DFT results

With MACE-MPA-0 (machine-learned potential), we obtain for Cu2CoMnO4 in I-4m2 (remark: doubtful: it relaxed to a cell whose proportions differ from the given one's by over 8%) a V/N of 10.5 Å³ per atom.
Calculations on WMo3 in P2/m (+4.5% uniaxial strain along [100]) with GGA-PBEsol yield a N(E) within ~0.2 eV of EF of 0.587 states/eV per atom, a mean Fermi speed of 6.727 10⁵ m/s, an energy difference ΔE with respect to the unstrained lattice of 26.96 meV atom⁻¹ and a tension-positive uniaxial stress of 12.48 GPa.
Calculations on YScN2 in C2/m with PET-MAD-S 1.6+D3(BJ) (machine-learned potential) yield an incompressibility of 164 GPa.
With GGA-PBEsol, we obtain for delta-NbN an incompressibility of 327 GPa. As measured, it has a bulk modulus of 348 GPa.
Calculations on dhcp Pd in P63/mmc (+3% biaxial strain in the (0001) plane, other dimensions held) with WC yield a N(E) within ~0.2 eV of EF of 2.419 states/eV per atom and a mean Fermi speed of 2.038 10⁵ m/s.
With GW (G0W0 from PBE), we obtain for ordered AlAs0.5P0.5 in P3m1 a calculated lowest direct bandgap of 2.675 eV.
Calculations on β-Co with GGA-PBE yield an incompressibility of 211 GPa. In experiments on it, the bulk modulus is 187 GPa (fcc).
Calculations on TiMo in Pm-3m with PET-MAD-S 1.6 (machine-learned potential) yield a V/N of 15.8 Å³ per atom.
Calculations on GeSi11 in Cm (+2.4% biaxial strain in the (001) plane) with HSE06@PBE yield a calculated lowest direct bandgap of 1.325 eV.
Calculations on ordered Zr0.25Hf0.75O2 in C222 (-1% biaxial strain in the (010) plane) with GGA-PBEsol yield an energy difference ΔE with respect to the unstrained lattice of 2.597 meV atom⁻¹ and a mean in-plane stress (negative in compression) of -2.832 GPa.
Calculations on Bi3TaO7 in P-1 with SevenNet-0+D3(BJ) (machine-learned potential) yield a V/N of 14.8 Å³ per atom.
Calculations on Li2PBiO6 in R3 with GGA-PBEsol yield a volumetric mass density of 5.655 g/cm³, an average nearest-neighbor distance ⟨dNN⟩ of 1.830 Å, an a-axis length of 5.064 Å, a c-axis length of 13.87 Å and an average distance from the P site to its 6 nearest neighbors of 1.737 Å.